Simulation summary

## SnZrBr6 [C2/m, no. 12]
PET-OMat-S+D3(BJ) (machine-learned potential) results
cell volume per atom: 32.9 A^3/atom

## CaB6 [Pm-3m, no. 221]
DFT (PBEsol) results
cell volume per atom: 10.0 A^3/atom
measured: volume = 10.21 Å³/atom (diffraction)